Compound, Space group, Theory, Remark, Result, measured
Ga2GeO, I-42d, SevenNet-l3i5 (machine-learned potential), doubtful: it relaxed to a cell whose proportions differ from the given one's by over 8%, ΔHf -0.5 eV per atom, -
triclinic P₄Ta₂O₁₁, P-1, r²SCAN, doubtful, CBM effective mass 2.06 m0, -
Co2PdNi9, P4/mmm, GGA-PBEsol, -, unit-cell parameter a 3.513 Å; length of lattice vector c 10.49 Å; density ρ 9.654 g/cm³; average nearest-neighbour interatomic distance 2.437 Å, -
orthorhombic Ca₃GeO, Imma, PET-OMat-S+D3(BJ) (machine-learned potential), -, mean atomic volume 20 Å^3/atom, Ca3GeO (Pm-3m): volume = 21.14 Å³/atom (diffraction)